DFT results

## orthorhombic HCoO$_{2}$ (Cmc2$_{1}$, no. 36)
RS-DDH results
computed band gap: 2.80 eV

## In5NAs3Sb (R3m)
BEEF-vdW results
computed band gap: 0.00 eV

## LaSF (R-3m)
LDA (VWN) results
computed band gap: 2.75 eV
experiment: LaSF (P4/nmm): band gap = 2.8 eV (optical absorption edge)

## Hf2Se4IBr3 (P1)
RS-DDH results
computed band gap: 2.33 eV

## W3ZrTi2N6 (P4/mmm)
HSE results
computed band gap: 0.00 eV

## SnSiSe3 (P21/c)
HSE results
computed band gap: 2.28 eV

## stannite copper cadmium tin selenide, +1.5% uniaxial strain along [001]
HSE results
computed band gap: 0.72 eV
experiment: unstrained Cu2CdSnSe4 (stannite, I-42m): band gap = 0.94 eV (direct)

## elpasolite cesium sodium indium chloride
HSE results
computed band gap: 4.54 eV
experiment: optical gap = 4.9 eV (powder, UV-vis absorption)

## rhombohedral Sr$_{2}$MgN$_{6}$C$_{6}$O$_{6}$ (R$\bar{3}$, no. 148)
LDA results
computed band gap: 4.23 eV

## monoclinic Pd$_{2}$Pt$_{2}$Al (C2/m, no. 12)
HSE results
computed band gap: 0.00 eV

## Au3Pd2In (P-6m2), on the lattice of Au3Ag2In
MS-PBEl results
computed band gap: 0.00 eV

## anti-CdI2-type dititanium monoxide, +4.5% shear strain between [11-20] and [1-100]
HSE12s results
computed band gap: 0.00 eV

## orthorhombic VMnIrNi (Pmmm, no. 47), +2% uniaxial strain along [100]
PBEsol+DMFT results
computed band gap: 0.00 eV

## trigonal Sc$_{3}$Zn$_{2}$Ge (P$\bar{3}$m1, no. 164)
r²SCAN results
computed band gap: 0.00 eV

## orthorhombic HfPb$_{3}$O$_{8}$ (Immm, no. 71)
HSE results
computed band gap: 1.53 eV

## orthorhombic Ti$_{2}$N$_{2}$O (Cmc2$_{1}$, no. 36)
DD-r2SCANH results
computed band gap: 3.60 eV

## tetragonal AlHf$_{2}$Ti (P4/mmm, no. 123)
GGA-PBEsol results
computed band gap: 0.00 eV

## orthorhombic caesium lead bromide, -1.6% uniaxial strain along [010]
r²SCAN results
computed band gap: 3.37 eV

## monoclinic ordered In$_{0.2}$Al$_{0.8}$Sb (Cm, no. 8)
HSE results
computed band gap: 1.66 eV

## orthorhombic Sc$_{2}$HfC$_{2}$ (Immm, no. 71)
rev-vdW-DF2 results
computed band gap: 0.00 eV

## monoclinic ordered NaGaSe$_{1.5}$Te$_{0.5}$ (C2, no. 5)
HSE results
computed band gap: 2.68 eV

## orthorhombic Ti$_{3}$GeO$_{8}$ (Pmmm, no. 47)
r2SCAN+SOC results
computed band gap: 1.88 eV

## InGa2P2Sb (Cm)
HSE results
computed band gap: 1.15 eV

## trigonal ordered Cd$_{0.5}$Hg$_{0.5}$S (P3m1, no. 156), 3 + 3 superlattice
HSE results
computed band gap: 0.86 eV

## tetragonal Mg$_{2}$SiTe$_{4}$ (I$\bar{4}$2m, no. 121)
GLLB-SC results
computed band gap: 2.88 eV

## tetragonal tantalum diboride (I4$_{1}$/amd, no. 141)
LAK results
computed band gap: 0.00 eV
experiment: TaB2 (P6/mmm): band gap = 0 eV (metallic, no gap)

## monoclinic SiSe$_{2}$F$_{5}$ (C2/m, no. 12), +0.75% shear strain between [100] and [010]
rVV10 results
computed band gap: 0.00 eV

## orthorhombic ordered BaZn$_{2}$CdAl$_{0.5}$Ga$_{0.5}$ (Amm2, no. 38)
HSE results
computed band gap: 0.00 eV

## NS2O (P-1), at 6 GPa
HSE06+D3(BJ) results
computed band gap: 2.34 eV

## triclinic ZnTaVO$_{6}$ (P1, no. 1), +3% biaxial strain in the (001) plane, other dimensions held
HSE results
computed band gap: 4.04 eV

## orthorhombic GaB$_{4}$As$_{4}$Sb (Imm2, no. 44), on the lattice of GaB4P4Sb
GGA-PBEsol results
computed band gap: 0.00 eV

## tetragonal TiGeAs (I4mm, no. 107)
HSE results
computed band gap: 0.00 eV